{"formula": "AlCoO3", "sg": "R-3", "xc": "PET-OMat-S (machine-learned potential)", "volume [Å3/atom]": 8.7}
{"formula": "3R-WSe2", "xc": "r2SCAN+D3(BJ)", "volume [Å3/atom]": 20.6, "experimental value": "WSe2 (P63/mmc): volume 20.15 Å³/atom (diffraction)"}
{"formula": "TeCl3", "sg": "Cm", "case": "at 6 GPa", "xc": "rVV10", "volume [Å3/atom]": 24.0}
{"formula": "InGa3PBi3", "sg": "Amm2", "xc": "r²SCAN", "volume [Å3/atom]": 30.4}
{"formula": "InAgPdHf", "sg": "F-43m", "xc": "PBEsol", "volume [Å3/atom]": 17.8}
{"formula": "SiC", "sg": "P3m1", "case": "-3% [11-20] uniaxial strain", "xc": "HISS", "volume [Å3/atom]": 9.9, "experimental value": "unstrained SiC (R3m): volume 10.36 Å³/atom (diffraction)"}
{"formula": "ZrMg6O8", "sg": "Fm-3m", "xc": "r2SCAN+D3(BJ)", "volume [Å3/atom]": 10.4}
{"formula": "MnNb", "sg": "Pm-3m", "xc": "LDA", "volume [Å3/atom]": 13.7}
{"formula": "AuInSn", "sg": "F-43m", "xc": "PET-OMAD-S (machine-learned potential)", "volume [Å3/atom]": 24.0}
{"formula": "ordered Ge0.75Sn0.25C", "sg": "P-6m2", "xc": "GFN1-xTB (tight binding)", "volume [Å3/atom]": 17.9}
{"formula": "Au2Nb3", "sg": "I4/mmm", "case": "+1.5% [100] uniaxial strain", "xc": "OFR2", "volume [Å3/atom]": 17.4, "experimental value": "unstrained Au2Nb3 (I4/mmm): volume 17.34 Å³/atom (diffraction)"}
{"formula": "ordered Si0.75Ge0.25O2", "sg": "P1", "xc": "PBEsol", "volume [Å3/atom]": 15.4}
{"formula": "AlCoIrSc", "sg": "F-43m", "xc": "r²SCAN", "volume [Å3/atom]": 14.1}
{"formula": "Al4SiO8", "sg": "C2/m", "xc": "r²SCAN", "volume [Å3/atom]": 9.5}
{"formula": "InAl2Y6Li3", "sg": "Immm", "xc": "PET-OMat-S (machine-learned potential)", "volume [Å3/atom]": 24.9}
{"formula": "InCd2Ba2", "sg": "Immm", "xc": "r²SCAN", "volume [Å3/atom]": 34.8}
{"formula": "Fe2P2O7", "sg": "C2/m", "xc": "r²SCAN", "volume [Å3/atom]": 11.0, "experimental value": "Fe2P2O7 (P21/c): volume 11.11 Å³/atom (298 K, diffraction)"}
{"formula": "ZnAg2SiS2TeSe", "sg": "Cm", "xc": "r2SCAN+SOC", "volume [Å3/atom]": 23.7}
{"formula": "Nb2CSb MAX phase", "sg": "P63/mmc", "xc": "HISS", "volume [Å3/atom]": 15.5}
{"formula": "Rh3Ca2As", "sg": "R-3m", "case": "biaxially strained by +0.5% in the (0001) plane", "xc": "HSE12s", "volume [Å3/atom]": 17.4}
{"formula": "Zn2IrAg", "sg": "I-4m2", "xc": "PET-OMat-S (machine-learned potential)", "volume [Å3/atom]": 15.1}
{"formula": "Gd2La2ON3", "sg": "Pm", "xc": "HSE06", "volume [Å3/atom]": 16.5}
{"formula": "TiSnS2Se2", "sg": "C2", "xc": "PBEsol", "volume [Å3/atom]": 29.3}
{"formula": "In2Al2PAs3", "sg": "Fmm2", "xc": "r²SCAN", "volume [Å3/atom]": 24.8}
{"formula": "RbAsS2", "sg": "Cc", "case": "biaxially strained by +1% in the (010) plane", "xc": "SCAN+rVV10", "volume [Å3/atom]": 31.2}
{"formula": "Ag2MgSiS4", "sg": "I-42m", "case": "at 2 gigapascals", "xc": "r²SCAN", "volume [Å3/atom]": 21.1}
{"formula": "NaLi2N", "sg": "I-4m2", "xc": "PBEsol", "volume [Å3/atom]": 14.0, "experimental value": "NaLi2N (Cmmm): volume 13.53 Å³/atom (diffraction)"}
{"formula": "Ag2CaBaTe2F2", "sg": "P4mm", "xc": "r²SCAN", "volume [Å3/atom]": 23.0}
{"formula": "Cu2LiCsBr4", "sg": "I222", "xc": "r²SCAN", "volume [Å3/atom]": 32.3}
{"formula": "Rh6Li3SiGe2", "sg": "Immm", "xc": "LDA", "volume [Å3/atom]": 12.0}
{"formula": "cubic FeBaO3", "xc": "HSE06", "volume [Å3/atom]": 12.2, "experimental value": "FeBaO3 (R3m): volume 13.08 Å³/atom (293 K, diffraction)"}
{"formula": "Zn2BeHg2MgS6", "sg": "Cm", "xc": "r²SCAN", "volume [Å3/atom]": 21.0}